Calculated properties

With MACE-MPA-0 (machine-learned potential), we obtain for Co3Ni3Pt2 in Pmmn, orthorhombic (2 + 2 superlattice) a formation enthalpy of -0.08 eV per atom.
Calculations on KCuC2 in P42/mmc with DFT-LDA (remark: doubtful: it relaxed to a cell whose proportions differ from the given one's by over 8%) yield a theoretical bandgap energy of 1.61 eV.
With rev-vdW-DF2, we obtain for Fe2CuCo2NiGa2 in P-4m2 (remark: doubtful: it includes the strain energy of another functional's geometry) a formation enthalpy of -0.13 eV per atom.
Calculations on Gd2NiZn3 in Pmm2 with v2-sregTM yield a net spin moment of 2.44 μB/atom.
Calculations on NdPt2Si2 in I4/mmm, tetragonal with GGA-PBEsol yield a formation enthalpy of -1.04 eV per atom.
With DFT-LDA, we obtain for Co2PtPdSi2 in P-4m2 (remark: doubtful: it includes the strain energy of another functional's geometry) a formation enthalpy of -0.50 eV per atom.
With GGA-PBEsol, we obtain for NbIr3 in P63/mmc, hexagonal an average volume per atom of 14.6 Å^3/atom. As measured, NbIr3 (Pm-3m) has a volume of 14.75 Å³/atom (diffraction).
Calculations on AlGaTe2 in P4/mmm, tetragonal (1 + 1 superlattice) with SevenNet-0 (machine-learned potential) yield a compression modulus of 44 GPa.